DFT results

crystal & space group & case & functional & remark & result & experiment \\
\hline
Ni$_3$Ta$_2$(100) surface & No. 129 & 9.4 Å film & BLYP & doubtful: it includes the strain energy of another functional's geometry & surface formation energy 2.44 J/m² & - \\
InGaZnO4 & R3m & Re substituting for Zn, 1 in 4 & HSE06 & - & theoretical widest gap in the density of states around E$_F$ 2.784 eV; theoretical occupied-unoccupied gap 0.000 eV & undoped InGaZnO4 (R-3m): band gap = 3.27 eV (powder, optical gap) \\